Crystal	Space group	Case	Method	Remark	Result	observed
NbW6	Fmmm, no. 69	-	PET-OMAD-S (machine-learned potential)	-	atomic volume 15.9 Å³/atom	-
Li2Si(11-20)	R-3m, no. 166	6.5 Å film	r2SCAN	-	E_vac − E_F 3.54 eV	-
NbPO5	P4/nmm	-	WC	doubtful	harmonic average of the effective mass of holes over crystal directions 1.931 m_0	-
KH2P	P21/m, no. 11	-	PBE	-	atomic volume 21.1 Å³/atom	-
θ-tantalum nitride(11-20)	-	8.8 Å film	PBE	-	D(E) averaged from about 0.2 eV below to about 0.2 eV above E_F 0.505 states/eV per atom	-
Ge2ScGaTe5	P3m1	-	PBE	-	D(E) averaged from about 0.4 eV below to about 0.4 eV above E_F 0.374 states/eV per atom	-
SnGe2Si3N8	C2, no. 5	neutral N vacancy (VN) (site 3 of 4), 28-atom cell	PBEsol	-	average nearest-neighbor outward relaxation at the defect site -0.133 Å; maximum host-atom displacement Δr_max 0.465 Å	-
CaAlAs	P3m1	(11-20) surface, 7.9 Å film	LDA	-	ionization potential (IP) 3.25 eV	-
Bi7Si	Pm-3m, no. 221	-	PET-OMat-S (machine-learned potential)	-	compression modulus 44 GPa	-
ordered Ga0.5Al0.5N	-	(100) film, about 10 Å thick ({11-20} on the underlying hexagonal axes), with Sb for the outermost Al	HSE06@PBE	-	ionization potential (IP) 5.85 eV	-
NbVN2	P3m1, no. 156	-	PBEsol	-	D(E) averaged from about 0.2 eV below to about 0.2 eV above E_F 0.524 states/eV per atom; mean Fermi speed 2.739 10⁵ m/s; VRH shear modulus G 40.70 GPa; Hill Young's modulus E_H 115.7 GPa; C11 269.8 GPa; C12 207.2 GPa	-
Al2NP(11-20)	R3m, no. 160	6.9 Å film	PBEsol	-	electron affinity 3.95 eV	-
VCoNiSi3	R3m	-	PBEsol	-	VRH shear modulus G 95.48 GPa; Hill Young's modulus E_H 245.2 GPa; C11 331.9 GPa; C12 129.2 GPa	-
IrO2	P42/mnm	(100) surface, 11.4 Å film	PBEsol	-	D(E) averaged from about 0.2 eV below to about 0.2 eV above E_F 0.808 states/eV per atom	-
Sn8Ge4Pb3Si	P3m1, no. 156	-	r2SCAN	-	D(E) averaged from about 0.4 eV below to about 0.4 eV above E_F 0.176 states/eV per atom; enthalpy of mixing ΔH_mix from the P3m1 end members Sn2GeSi and Sn2GePb -4.784 meV atom⁻¹	-
hcp platinum	P63/mmc, no. 194	Pd on a lattice site (PdPt), 1 in 36	MACE-MPA-0 (machine-learned potential)	-	substitutional energy -0.10 eV	-
InGa2Al2As5(010)	Cm, no. 8	8.2 Å film	PBE+D3	doubtful: it includes the strain energy of another functional's geometry	specific surface energy 0.75 J m-2	-
Cu2MnSn	Ama2	-	PBE	not the ground state	D(E) averaged from about 0.2 eV below to about 0.2 eV above E_F 0.680 states/eV per atom; spin polarization P close to the Fermi level -33.47 %; maximum spin magnetic moment on a single atom 2.889 μB	Cu2MnSn (Heusler, Fm-3m): ordered moment = 4.1 μB (for Mn)
C2/c ferrous metasilicate clinopyroxene(001)	-	7.5 Å film	LDA	doubtful: it includes the strain energy of another functional's geometry	specific surface energy 1.80 J m-2	-
RuRhAl2	Pm, no. 6	neutral Al vacancy (VAl) (site 6 of 6), 24-atom cell	PBE	-	average nearest-neighbor outward relaxation at the defect site -0.024 Å; maximum host-atom displacement Δr_max 0.058 Å	-
MnSe (manganese selenide)	Fm-3m, no. 225	(001) surface, 13.1 Å film	PBEsol	not the ground state	average nearest-neighbor distance 2.583 Å; z_max − z_min of the slab's atomic positions 10.70 Å; smallest interatomic separation 2.549 Å	-
Rb4MoS4	P-43m, no. 215	-	PBEsol	-	maximum spin magnetic moment on a single atom 1.339 μB	-
Cd3SeTe2	P3m1, no. 156	neutral Te vacancy (VTe) (site 2 of 4), 36-atom cell	LDA	-	calculated maximum gap around the Fermi energy 0.381 eV; calculated HOMO-LUMO gap 0.381 eV	-
rutile MnF2	P42/mnm	Ni substituting for Mn, 1 in 8	LAK	doubtful: it includes the strain energy of another functional's geometry	substitutional energy 1.67 eV	-
KO3Br(11-20)	R3m, no. 160	6.0 Å film	PBE	-	average nearest-neighbor distance 1.899 Å; z_max − z_min of the slab's atomic positions 5.034 Å; smallest interatomic separation 1.682 Å	-
LiOH	-	sheet	revPBE	-	ionization potential (IP) 5.03 eV	-
SnGeSeTe	R3m	(11-20) surface, 4.2 Å film	HSE06@PBE	-	calculated bandgap 1.24 eV	-
Ta2GeTe(010)	Imm2, no. 44	7.2 Å film	PBEsol	-	calculated bandgap 0.00 eV	-
HfZrTi3MoN6	Cm, no. 8	-	PET-OMat-S (machine-learned potential)	-	VRH shear modulus G 132.2 GPa; Hill Young's modulus E_H 338.1 GPa; frequency of the highest optical mode at Γ in the computed cell 638.9 cm⁻¹; enthalpy of mixing ΔH_mix from the Cm end members Hf2Ti3MoN6 and Zr2Ti3MoN6 -0.639 meV atom⁻¹; Hill-averaged Poisson ratio 0.279; speed of sound (longitudinal, polycrystalline) 7.441 km s⁻¹	-
lautite (CuAsS)	-	-	PBEsol	-	atomic volume 18.9 Å³/atom	volume = 19.35 Å³/atom (298 K, diffraction)
HfSn2	P6222	(0001) surface, 7.7 Å film	PBE	-	specific surface energy 1.17 J m-2	-
Si2GeN4	P1, no. 1	In substitutional on Ge (InGe) (site 2 of 4), 1 in 4	AM05	doubtful: the moment doesn't fit the electron count, so bands are partly filled on this k-mesh	calculated maximum gap around the Fermi energy 3.306 eV; calculated HOMO-LUMO gap 0.000 eV	-